As measured, Ga0.25Al0.75N (alloy, wurtzite, P63mc) has a band gap of 5.25 eV (film, 300 K, deep-UV photoluminescence). At the HSE06@PBE level, monoclinic ordered Ga0.25Al0.75N (Cm, monoclinic) ((001) in-plane biaxial strain of -1%) shows a calculated Eg of 4.96 eV.

At the r2SCAN+SOC level, tetragonal nickel selenide (NiSe) (P42/mmc, tetragonal) (+1.5% axial strain in the [001] direction) (remark: doubtful: the average over energy may be far from the value at the Fermi level itself, and can even change the other way) shows a D(E) averaged from about 0.2 eV below to about 0.2 eV above EF of 0.543 states/eV per atom.

At the DFT (LDA) level, a sheet of ordered Mo0.5W0.5Te2 shows a valence band maximum below the vacuum level of 5.06 eV.

At the HSE06@PBE level, tetragonal Cs2NaAuCl6 (I4/mmm, tetragonal) (under an applied pressure of 6 GPa) shows a calculated Eg of 1.54 eV.

At the rigid-ion Morse (force field) level, rhombohedral Mg2TiSnO6 (R3, rhombohedral) (remark: without LO-TO splitting) shows a maximum zone-center phonon frequency (no LO-TO splitting) of 772 cm⁻¹.

At the DFT (PBE) level, tetragonal YSc2InN4 (I-4m2, tetragonal) ((110) in-plane biaxial strain of +2.4%) (remark: doubtful) shows a strain energy per atom of 16.38 meV per atom.

Experimentally, Li3Sb (Fm-3m) has a smallest direct gap of 3.1 eV (film, optical). At the GW (G0W0@PBE) level, α-lithium antimonide (lattice fixed to that of Li3Bi) shows a calculated lowest direct bandgap of 2.442 eV.

According to rVV10, hexagonal TiPBr (P-6m2, hexagonal) ((0001) in-plane biaxial strain of -1.5%) has a volume per atom of 22.9 A^3/atom.

At the MACE-MPA-0 (machine-learned potential) level, InTaN2O (C2/m) (remark: without LO-TO splitting) shows a maximum zone-center phonon frequency (no LO-TO splitting) of 806 cm⁻¹.

At the DFT (PBE) level, tetragonal ordered HfGe0.5Si0.5O4 (I-4, tetragonal) ((100) in-plane biaxial strain of -1%) shows a c-axis lattice parameter of 10.46 Å, a density ρ of 8.024 g/cm3, a mean nearest-neighbor separation of 1.794 Å, a minimum first-shell coordination distance d_min of O of 1.670 Å, a d_max from O to its first coordination shell of 1.783 Å and a perpendicular strain ε⊥ along the (100) normal of 0.765 %.

According to DFT (PBE), monoclinic sodium hydroxide (P21/m, monoclinic) (-2% axial strain in the [100] direction) has a calculated Eg of 2.82 eV.

In the lab, unstrained Bi2Se3 (R-3m) shows a band gap of 0.3 eV (298 K). At the r2SCAN+rVV10 level, rhombohedral bismuth(III) selenide ((0001) in-plane biaxial strain of -1%) shows a calculated Eg of 0.45 eV.